MoNb [I41/amd] was studied in MACE-MPA-0 (machine-learned potential), where its heat of formation equals -0.07 eV per atom.
Within DFT (r2SCAN), CaF2-type Ga2Pt is found to have an elastic constant C44 of 29.87 GPa.
NbAlPb2O6 [P4/mmm] was studied in DFT (PBEsol), where its atomic volume equals 12.1 Å³/atom.
Within DFT (r2SCAN), NiCu7O8 [R-3m] is found to have a magnetization M of 0.08 μB/atom.
Al2Te3 (aluminium telluride) [R3] (under +1.5% shear between [1-100] and [0001]) was studied in DFT (PBE) (remark: doubtful), where its hole conductivity effective mass (directional harmonic mean) equals 0.478 mₑ.
NbHfN2 [C2/m] was studied in DFT (PBEsol), where its heat of formation equals -1.40 eV per atom.
Within DFT (PBE), PtMoS4 [P-6m2] (under uniaxial strain of +1.6% in the [11-20] direction) is found to have a DOS within ~0.2 eV of EF of 0.526 states/eV per atom.
Within PET-MAD-S 1.6 (machine-learned potential), PtIr3 [Imm2] is found to have an atomic volume of 14.6 Å³/atom.
Within hybrid DFT (HSE06), Al2GaScSb4 [P4/mmm] is found to have a calculated energy gap of 0.00 eV.
Within DFT (r2SCAN), beta-cristobalite-type germanium oxide [I-42d] is found to have a heat of formation of -1.74 eV per atom. As measured, GeO2 (phase not stated) has a formation enthalpy of -538 kJ/mol (298 K).
Within MACE-MPA-0 (machine-learned potential), rock-salt indium(III) nitride (under uniaxial strain of +0.8% in the [001] direction) is found to have a minimum optical phonon frequency ω_min at the Γ point (imaginary modes negative) of 174.0 1/cm.
ordered InP0.5Sb0.5 [P3m1] was studied in RPBE, where its heat of formation equals -0.15 eV per atom.
Within DFT (PBEsol), ordered Sn0.5Si0.5Ge4C [Cm] (-0.8% (010) biaxial strain) is found to have an atomic volume of 19.3 Å³/atom.
Within DFT (PBE), fluorite TiO2 [Fm-3m] is found to have a CBM effective mass of 0.75 mₑ. Experimentally, TiO2 (anatase, I41/amd) has an electron mass of 1 m_e (approximate).
Within revPBE, SnTi2Pb3O9 [Cm] (remark: doubtful) is found to have a CBM effective mass of 1.47 mₑ.
ZrPbBa2O6 [P4/mmm] was studied in vdW-DF (remark: doubtful), where its hole conductivity effective mass (directional harmonic mean) equals 1.226 mₑ.
Within r2SCAN+D3(BJ), ordered W0.75Mo0.25Se0.75Te1.25 [Pm] is found to have an a-axis lattice constant of 6.178 angstrom, a b of 3.403 angstrom, a lattice constant c of 13.84 angstrom, a density of 8.708 g cm⁻³, a ⟨dNN⟩ of 2.629 angstrom and a lattice angle β of the conventional cell of 93.89 °.
Within HSE06@PBE, Sn2KCl5 [I4/mcm] is found to have a calculated energy gap of 3.83 eV.
MnS (manganese monosulfide) [P63/mmc] was studied in DFT (PBE) (remark: not the ground state), where its density equals 4.428 g cm⁻³, its ⟨dNN⟩ equals 2.536 angstrom, its a-axis lattice constant equals 3.614 angstrom, its lattice constant c equals 5.770 angstrom and its mean distance d_avg of the 8 nearest atoms from the Mn site equals 2.623 angstrom. When MnS (cubic) is measured, the density is 3.99 g/cm³ (298 K).
PbGe2SnTe5 [P3m1] ((0001) biaxial strain, ε∥ = +3%, ε⊥ = 0) was studied in rev-vdW-DF2, where its DOS within ~0.2 eV of EF equals 0.519 states/eV per atom and its ⟨σ∥⟩ (tension positive) equals 2.307 GPa.
wurtzite aluminium phosphide was studied in PBE+D4, where its one-third of the trace of the high-frequency dielectric tensor equals 8.201. In the lab, AlP (F-43m) shows an electronic permittivity of 7.54.
GaAgSr2O4 [P4/mmm] (under +3% shear between [110] and [001]) was studied in HSE06@PBE, where its calculated energy gap equals 2.85 eV.
Within DFT (PBEsol), ordered Na2MgSe0.5S1.5 [Fmm2] (under uniaxial strain of +1.5% in the [010] direction) is found to have a minimum optical phonon frequency ω_min at the Γ point (imaginary modes negative) of 99.50 1/cm, a one-third of the trace of the high-frequency dielectric tensor of 3.614 and a polarization-averaged long-wavelength refractive index of 1.901.
Within hybrid DFT (HSE06), half-Heusler PtHfGe is found to have a calculated minimum direct band gap of 1.866 eV.
ordered Pt3Ga0.5Al0.5 [P4/mmm] (under 1.5 GPa pressure) was studied in DFT (PBE), where its DOS within ~0.2 eV of EF equals 0.662 states/eV per atom.
OsCaS3 [I4/mcm] was studied in DFT (PBE), where its heat of formation equals -0.66 eV per atom.
CaZrO3 (calcium zirconium oxide) [P3m1] was studied in DFT (PBE) (remark: without LO-TO splitting), where its maximum zone-center phonon frequency (no LO-TO splitting) equals 604 1/cm.
Within RPBE, VSi [Fm-3m] is found to have a total DOS at the Fermi energy of 1.051 states/eV per atom and an average electron speed at the Fermi level of 3.514 10⁵ m/s.
Heusler Ni2MnSb was studied in DFT (PBEsol), where its magnetization M equals 0.96 μB/atom. Experimentally, Ni2MnSb (Fm-3m) has a saturation moment per atom of 0.825 μB.
FeSbO4 [F222] (+1.6% biaxial strain in the (100) plane) was studied in DFT (PBE), where its atomic volume equals 13.1 Å³/atom.
Within PBE+D3(BJ), SnPtS2Se2 [P2/m] is found to have a Hill shear modulus of 27.49 GPa, a modulus of elasticity (Hill average) of 67.94 GPa and a VRH Poisson's ratio of 0.236.
Within PET-OMat-S (machine-learned potential), Pt2NCl [P-4m2] is found to have an elastic constant C44 of 11.31 GPa, a VRH Poisson's ratio of 0.408, a polycrystalline longitudinal elastic wave velocity vl of 3.628 km s⁻¹, a vt (polycrystal) of 1.429 km s⁻¹ and a ΘD (elastic) of 192.3 K.